| formula | space group | case | method | remark | result | observed |
|---|---|---|---|---|---|---|
| NaSrP | No. 186 | - | DFT (PBE) | - | calculated density 3.05 g/cm3; signed distance to the hull of all other phases (positive above) 84 meV atom⁻¹; atomization energy per atom 2.80 eV/atom | - |
| CaY₄Si₃O₁₃ | No. 174 | - | r2SCAN meta-GGA | - | average volume per atom 12.2 Å3/atom | - |
| PbCu₂O₂ | No. 15 | neutral vacant Cu site (VCu) | r2SCAN meta-GGA | - | change in net magnetic moment per vacancy 0.00 Bohr magnetons | - |
| PdAu2Ga6 | I4/mmm | - | r2SCAN meta-GGA | - | calculated density 9.21 g/cm3; atomization energy per atom 3.40 eV/atom; N(EF) 0.34 per eV per atom | - |
| gamma′-Fe₃NiN | - | - | r2SCAN meta-GGA | - | maximum local moment m_max 2.57 Bohr magnetons; volume magnetization μ0M 1.94 T; Fermi-level spin polarization magnitude 72 %; FM stabilisation energy against the most favourable competing order 102 meV per magnetic atom | saturation moment per atom 1.43 μB (powder) |
| RbAg3Te2 | C2/m | - | HSE06 hybrid DFT | - | theoretical band-gap energy 0.96 eV | - |
| LiGaS₂ (lithium gallium disulfide) | No. 152 | - | vdW-DF3-opt2 | - | calculated density 3.01 g/cm3; signed distance to the hull of all other phases (positive above) 82 meV atom⁻¹ | LiGaS2 (Pna21): density 2.94 g/cm³ (calculated X-ray density) |
| CsLiS | No. 194 | - | r2SCANh | - | ΔHf -1.34 eV/atom | - |
| Li₃Sc(BO₃)₂ | No. 14 | - | r2SCAN meta-GGA | - | calculated density 2.65 g/cm3; signed distance to the hull of all other phases (positive above) -5 meV atom⁻¹; atomization energy per atom 5.98 eV/atom | - |
| DyPd₂Si | No. 62 | - | DFT (PBE) | 4f moments left out | magnetic moment 0.00 μB/atom | saturation moment per atom 1.84 μB (Fe3C type) |
| hexagonal diyttrium dioxide sulfide | - | - | HSE06 hybrid DFT | - | theoretical smallest direct band-gap energy Eg,dir 4.39 eV | - |
| RuAsTe | No. 14 | - | r2SCAN meta-GGA | - | calculated density 8.44 g/cm3; signed distance to the hull of all other phases (positive above) 136 meV atom⁻¹; atomization energy per atom 4.15 eV/atom | density 8.58 g/cm³ (arsenopyrite type, 298 K, X-ray density) |
| RhTe₃ | No. 58 | - | DFT (PBEsol) | - | calculated density 8.07 g/cm3; N(EF) 0.13 per eV per atom | - |
| ZnNi₂Co₂O₈ | No. 44 | element: Li | r2SCAN+U | - | mean binding energy of Li in the voids 4.50 eV per atom; mean voltage on filling with Li 4.50 V; swelling on filling with Li 2.3 %; energy above rivals once filled with Li 8 meV per atom; mean voltage of filling it with Li 4.50 V | - |
| NaCrF₄ | No. 14 | - | r2SCAN meta-GGA | - | maximum local moment m_max 2.34 Bohr magnetons; volume magnetization μ0M 0.00 T; FM stabilisation energy against the most favourable competing order -5 meV per magnetic atom | - |
| Ag2ZnGeS4 | Pmn21 | - | r2SCAN meta-GGA | - | calculated density 4.66 g/cm3; signed distance to the hull of all other phases (positive above) 13 meV atom⁻¹; atomization energy per atom 3.34 eV/atom | Ag2ZnGeS4 (tetragonal): density 4.6799 g/cm³ (calculated from X-ray cell) |